Sc2GaZr3N6 (space group C2/m) by DFT (LDA) => average DOS within approximately ±0.4 eV of the Fermi level 0.247 states/eV per atom
BaCu2O2 (space group I41/amd) by DFT (LDA) => volume 15 Å3/atom [experimental value: volume 16.48 Å³/atom (diffraction)]
BeCN2 (space group I-4m2), -2% uniaxial strain along [001] by DFT-PBEsol => lowest optical phonon frequency at Γ (imaginary shown as negative) 363.1 cm⁻¹
RbLaF4 (space group P4/mmm) by DFT-r2SCAN => calculated direct band gap 7.133 eV
ScAuGe (space group F-43m), +1.6% uniaxial strain along [111], other dimensions held by DFT (LDA) => calculated electronic band gap 0.3 eV
Ta3Pd (space group Pm-3n) by DFT-PBEsol (remark: without LO-TO splitting) => highest phonon wavenumber at q = 0 (without LO–TO splitting) 247 cm⁻¹
NbNi3 (space group Pmmn), +2% uniaxial strain along [010] by DFT-HSE06 => volume 12 Å3/atom [experimental value: unstrained NbNi3 (Pmmn): volume 12.32 Å³/atom (diffraction)]
InHgBi2Sb2 (space group Pm) by PET-OMat-S (machine-learned potential) => volume 33 Å3/atom
MgSnCl6 (space group R-3) by DFT-PBEsol => lowest optical phonon frequency at Γ (imaginary shown as negative) 84.82 cm⁻¹
Hf2Ti2P (space group P-3m1) by DFT-r2SCAN (remark: doubtful: the average over energy may be far from the value at the Fermi level itself, and can even change the other way) => average DOS within approximately ±0.2 eV of the Fermi level 0.879 states/eV per atom
α-FeF3 by PBEsol+U (remark: not the ground state) => maximum atom-resolved spin moment 4.565 μ_B [experimental value: ordered moment 4.45 μB (rhombohedral, for Fe, neutron diffraction)]
Hf2Ti3N4 (space group P-3m1) by DFT-HSE06 => average DOS within approximately ±0.2 eV of the Fermi level 0.332 states/eV per atom
Mg2Zn3S2Te3 (space group R3m) by DFT-r2SCAN => crystallographic density Dx 4.347 g/cm3, average distance from each atom to its closest neighbor 2.525 Å, unit-cell parameter a 4.205 Å, length of lattice vector c 51.76 Å, average nearest-neighbor distance at the 4-coordinate Mg site 2.612 Å
hexagonal CrSi2, -1% biaxial strain in the (0001) plane by revM11 => calculated electronic band gap 6.1 eV [experimental value: unstrained CrSi2 (P6222): band gap 0.36 eV (single crystal, indirect, optical)]
Sc2NiZn (space group P4/mmm) by DFT-PBEsol (remark: doubtful) => mean magnitude of the group velocity on the Fermi surface 4.242 10⁵ m/s
RbK2OCl (space group P4/mbm) by SevenNet-l3i5 (machine-learned potential) => VRH shear modulus G 10.91 GPa, modulus of elasticity (Hill average) 26.94 GPa, second-order elastic constant C11 29.92 GPa, second-order elastic constant C12 9.46 GPa, second-order elastic constant C13 8.27 GPa, second-order elastic constant C33 41.34 GPa
C14 Be2W (space group P63/mmc) by DFT-HSE06 => average DOS within approximately ±0.4 eV of the Fermi level 0.184 states/eV per atom
Na2CdSnTe4 (space group I-4), on the lattice of Na2ZnSnTe4 by HISS+SOC => calculated electronic band gap 2.2 eV
HgIn2Se2Te2 (space group C2) by r2SCAN+rVV10 => effective mass of electrons 0.10 m_e
NaBiSe2 (space group R3m) by DFT-PBEsol => bulk elastic modulus 38 GPa
GeSn2 (space group P3m1), +3% uniaxial strain along [0001] by DFT-r2SCAN => unit-cell parameter a 4.419 Å, length of lattice vector c 22.50 Å, crystallographic density Dx 5.413 g/cm3, average distance from each atom to its closest neighbor 2.706 Å, shortest bond length from Sn to its first coordination sphere 2.691 Å, longest Sn bond length in the first coordination shell 2.889 Å
CsLiPdO2 (space group C2/m) by DFT-PBEsol (remark: doubtful) => reciprocal of the direction-averaged inverse hole effective mass 2.273 m_e
LuFeNO (space group P4/mmm) by r2SCAN+rVV10 => formation energy from the elements -1.7 eV per atom
ScB2C2 (space group I4/mcm) by LAK => calculated electronic band gap 0.0 eV
Pt5AgSi (space group P4/mmm) by DFT (LDA) => average DOS within approximately ±0.2 eV of the Fermi level 0.756 states/eV per atom
Ba3MgAg2 (space group P4/mmm) by DFT-r2SCAN => formation energy from the elements -0.2 eV per atom
Sr2CaS3 (space group P-3m1) by SOGGA => volume 25 Å3/atom
Sc4Zn3Al (space group R-3m) by DFT-HSE06 (remark: doubtful: it includes the strain energy of another functional's geometry) => formation energy from the elements -0.4 eV per atom
AgCu (space group Pm-3m) by vdW-DF3-opt2 => calculated electronic band gap 0.0 eV
CaLaNi2As2 (space group P-3m1) by PBEsol+DMFT => calculated electronic band gap 0.0 eV
K2ZnPbO4 (space group P2/m) by SevenNet-l3i5 (machine-learned potential) => lowest optical phonon frequency at Γ (imaginary shown as negative) 78.90 cm⁻¹
Ta2WMoC2 (space group Pm) by DFT-r2SCAN => electron-phonon coupling constant λ 0.397, electronic mean free path at room temperature 7.735 nm